Computed values

At the r2SCAN level, Au6Ag5Cu (001) in Immm (d_slab = 12.1 Å) shows an average nearest-neighbor distance of 2.815 Å, a geometric slab thickness excluding atomic radii of 10.30 Å and a min. internuclear distance of 2.763 Å.
At the HSE06 level, the point defect V_Mo^0 in Ta2WMo in F-43m (32-atom host supercell) shows an electronic DOS in a window of about ±0.4 eV centered on the Fermi energy of 0.681 states/eV per atom.
According to HSE06@PBE, a two-dimensional structure of Sb4Se5S (remark: doubtful) has an ionization potential (IP) of 5.48 eV.
According to HSE06, P substituting for Si (site 3 of 5) in GeSi5 in Cc (1 in 60) has an energy of substitution of 0.42 eV.
At the HSE06 level, Sc2HfRh9 in P4/mmm shows an electronic DOS in a window of about ±0.4 eV centered on the Fermi energy of 0.589 states/eV per atom.
At the LDA level, the point defect Ga_In (8-fold site) in La3Zn8In3 in C2/m (1 in every 6 substituted) shows an electronic DOS in a window of about ±0.4 eV centered on the Fermi energy of 0.519 states/eV per atom.
At the rev-vdW-DF2 level, Mg3Y3AuCu2 in P-62m shows an electronic DOS in a window of about ±0.2 eV centered on the Fermi energy of 0.859 states/eV per atom.
According to SevenNet-0 (machine-learned potential), Ti3WRu4 in R-3m (remark: without LO-TO splitting) has a maximum zone-center phonon frequency (no LO-TO splitting) of 190 1/cm.
According to PBEsol, strontium pyrovanadate in C2/m has a polycrystalline shear wave velocity of 2.555 km/s and a Debye temperature (elastic) of 337.2 K.
At the HSE06 level, MgZnIn (11-20) in P-6m2 (d_slab = 9.3 Å) shows a calculated E_g of 0.00 eV.
At the rVV10 level, the point defect Sb_Bi (site 2 of 2) in Ge2Bi2Te5 in R3m (1 in every 8 substituted) shows a calculated largest gap near E_F of 0.265 eV and a calculated occupied-unoccupied gap of 0.265 eV.
At the HSE06 level, the point defect Cd_In (site 1 of 7) in In7P4As3 in R3m (1 in every 21 substituted) shows a calculated occupied-unoccupied gap of 0.000 eV.
According to HSE06, the point defect H_i^0 in Mg14YSc in P4/mmm (64-atom simulation cell, with respect to the elemental phases) (remark: doubtful: it includes the strain energy of another functional's geometry) has a formation energy E_f of -0.11 eV.
According to GFN1-xTB (tight binding), P substituting for S in a sheet of NbS2 (1 in 24) has an electronic DOS in a window of about ±0.4 eV centered on the Fermi energy of 0.760 states/eV per atom.
At the r2SCAN+SOC level, CaPdIn2 (001) in Cmcm (d_slab = 3.9 Å) (remark: doubtful: it includes the strain energy of another functional's geometry) shows a surface energy per unit area of 1.12 J m-2.
At the LDA level, the (11-20) surface of KLiS in P63/mmc (10.4 Å film) shows a calculated E_g of 2.23 eV.
According to PBEsol, Rh5Ni2 in I4/mmm has a lattice parameter a of 2.653 Å and a c-axis lattice parameter of 25.20 Å.
According to HSE03, the point defect O_i^0 in Ta15Ru in Pm-3m (32-atom host supercell) has an electronic DOS in a window of about ±0.4 eV centered on the Fermi energy of 0.883 states/eV per atom.
Experimentally, Ag3PO4 (P-43n) has a volume of 13.68 Å³/atom (diffraction). According to HSE06, Ag3PO4 in R3c (remark: doubtful) has a cell volume per atom of 13.9 Å3/atom.
At the r2SCAN level, CoPt5Ni6 (001) in Immm (d_slab = 16.8 Å) shows a workfunction of 5.20 eV.
At the r2SCAN level, Ba2VO4 in I4/mmm shows a cell volume per atom of 15.2 Å3/atom.
According to r2SCAN, SrGeTeO6 in P312 has a ΔH_f of -2.03 eV atom⁻¹.
According to r2SCAN+SOC, the point defect La_i^0 in La2Ru3RhGe4 in P-4m2 (30-atom simulation cell, with respect to the elemental phases) (remark: doubtful: it includes the strain energy of another functional's geometry) has a formation energy E_f of 5.29 eV.
Experiment gives bulk Al2Se3 (defect wurtzite, P63mc) a band gap of 3.1 eV (300 K). At the HLE17 level, a sheet of Al2Se3 in P3m1 (2 layers) shows a calculated minimum direct energy gap of 0.578 eV.